{"formula": "HgCd3Se3Te", "sg": "P3m1", "case": "on the lattice of HgZn3Se3Te", "xc": "r²SCAN", "remark": "without LO-TO splitting", "top optical phonon [cm-1]": 238}
{"formula": "TiRuAl2", "sg": "Fm-3m", "case": "on the lattice of TiAgAl2", "xc": "HSE", "computed band gap [eV]": 0.00}
{"formula": "Al4PNSb2", "sg": "Amm2", "xc": "r²SCAN", "remark": "without LO-TO splitting", "top optical phonon [cm-1]": 538}
{"formula": "MnGe2I6", "sg": "C2/m", "xc": "rVV10", "energy of formation [eV/atom]": -0.72}
{"formula": "rock salt aluminum nitride", "case": "-1% isotropic strain within the (110) plane", "xc": "r²SCAN", "remark": "without LO-TO splitting", "top optical phonon [cm-1]": 516, "observed": "AlN (F-43m): highest zone-centre phonon = 646 cm⁻¹ (film, infrared spectroscopic ellipsometry)"}
{"formula": "RbLuS2", "sg": "P63/mmc", "case": "on the lattice of RbScS2", "xc": "WC", "computed smallest direct gap [eV]": 2.724}
{"formula": "Pt-Al compound PtAl4", "sg": "#139", "xc": "WC", "density of states within about 0.2 eV of the Fermi level [states/eV per atom]": 0.344}
{"formula": "indium aluminum phosphide (InAl4P5)", "sg": "#119", "xc": "HSE", "computed band gap [eV]": 2.21}
{"formula": "stannite copper cadmium germanium sulfide", "xc": "r²SCAN", "mean electron mass [m_e]": 0.14}
{"formula": "HfCuGeSi", "sg": "#129", "xc": "r²SCAN", "density of states within about 0.2 eV of the Fermi level [states/eV per atom]": 0.371}
{"formula": "Ba-Ca-Sn compound BaCaSn", "sg": "#2", "xc": "PET-OMAD-S (machine-learned potential)", "highest zone-centre vibration of the computed cell [cm⁻¹]": 162.8}
{"formula": "ZrSnS2Te2", "sg": "#156", "xc": "r2SCAN+D3(BJ)", "lowest optical phonon at the zone centre (negative if imaginary) [cm⁻¹]": 21.72}
{"formula": "Ru3As7P5", "sg": "#1", "case": "+1% axial strain in the [010] direction", "xc": "GGA-PBEsol", "remark": "doubtful", "mean electronic relative permittivity": 20.89, "long-wavelength refractive index (mean over directions)": 4.571}
{"formula": "L12 ZrPt3", "case": "+1.5% biaxial (001) strain at constant perpendicular cell length", "xc": "MACE-MPA-0 (machine-learned potential)", "lowest optical phonon at the zone centre (negative if imaginary) [cm⁻¹]": 97.89}
{"formula": "Sc-Co-Au compound ScCo4Au", "sg": "#216", "xc": "GGA-PBEsol", "largest spin moment on one atom [μB]": 1.505, "Poisson's ratio (Hill average)": 0.319, "longitudinal speed of sound in a polycrystal [km/s]": 5.289, "transverse speed of sound in a polycrystal [km/s]": 2.730, "elastic Debye temperature [K]": 388.8}
{"formula": "CdHgSeTe", "sg": "#6", "case": "+0.8% axial strain in the [001] direction", "xc": "sX-LDA", "computed smallest direct gap [eV]": 0.314}
{"formula": "1T-HfSe2", "sg": "P-3m1", "xc": "r2SCAN0", "computed smallest direct gap [eV]": 3.154, "observed": "smallest direct gap = 2.02 eV (1T, reflectivity)"}
{"formula": "CaZnSi2", "sg": "R-3m", "xc": "r2SCAN+D3(BJ)+SOC", "mean Fermi velocity [10⁵ m/s]": 7.294}
{"formula": "B2 RhAl", "sg": "Pm-3m", "xc": "OFR2", "reflectance at 589 nm [%]": 45.55, "refractive index at 589 nm": 2.876, "extinction coefficient at 589 nm": 2.470, "refractive index at 193 nm": 2.202, "extinction coefficient at 193 nm": 1.786}
{"formula": "lead magnesium sulfide (Pb3MgS4)", "sg": "#38", "xc": "MACE-MPA-0 (machine-learned potential)", "remark": "without LO-TO splitting", "top optical phonon [cm-1]": 297}
{"formula": "W-Nb compound W4Nb3", "sg": "#160", "xc": "HSE", "computed band gap [eV]": 0.00}
{"formula": "Ru-Cu-Al compound RuCuAl", "sg": "#129", "case": "at the lattice parameters of FeCuAl", "xc": "SCAN", "density of states within about 0.2 eV of the Fermi level [states/eV per atom]": 0.714}
{"formula": "rock salt magnesium sulfide", "sg": "#225", "xc": "r²SCAN", "computed band gap [eV]": 3.45}
{"formula": "AlAsO4", "sg": "I-4", "xc": "HSE06@PBE", "computed smallest direct gap [eV]": 6.553}
{"formula": "sodium calcium indium chloride (NaCa2InCl6)", "sg": "#146", "xc": "GGA-PBEsol", "bulk modulus [GPa]": 26}
{"formula": "Pb5SeTe4", "sg": "C2/m", "case": "+3% biaxial strain in the (010) plane, other dimensions held", "xc": "GGA-PBEsol", "computed band gap [eV]": 0.53}
{"formula": "cesium lithium aluminum hydride (Cs2LiAlH6)", "sg": "#164", "xc": "r²SCAN", "remark": "doubtful", "hole mass (harmonic mean over directions) [m_e]": 1.187}
{"formula": "niobium titanium aluminum boride (NbTi2AlB)", "sg": "#123", "xc": "PET-MAD-S 1.6 (machine-learned potential)", "bulk modulus [GPa]": 147}
{"formula": "Y-Mg compound YMg5", "sg": "#191", "xc": "r²SCAN", "resistivity times mean free path, ρλ (along c) [10⁻¹⁶ Ω m²]": 12.63}
{"formula": "GaB2P3", "sg": "#44", "xc": "MACE-MPA-0 (machine-learned potential)", "energy of formation [eV/atom]": -0.22}
{"formula": "beryllium magnesium zinc telluride (BeMgZn2Te4)", "sg": "#111", "xc": "r2SCAN0", "energy of mixing from BeZn3Te4 and BeMg3Te4 in the P-43m structure [meV/atom]": 12.23}
{"formula": "zirconium trisulfide", "sg": "#11", "case": "+3% axial strain in the [010] direction", "xc": "HSE06+D3(BJ)", "remark": "without LO-TO splitting", "top optical phonon [cm-1]": 556, "observed": "unstrained ZrS3 (P21/m): highest zone-centre phonon = 527 cm⁻¹ (298 K, Ag mode, Raman)"}